Calculated properties

1. α-CaAlF5 (C2/c): evGW@r2SCAN theoretical E_gap 12.90 eV
2. ScAl4N5 (Imm2): HSE06 theoretical E_gap 4.04 eV; vs measured: Sc0.20Al0.80N (wurtzite, P63mc): band gap 5.4 eV (film, optical absorption)
3. Nb4Cu8AlGa3 (No. 139): BEEF-vdW theoretical E_gap 0.00 eV
4. KO3Br (No. 160): HSE06@PBE theoretical E_gap 5.02 eV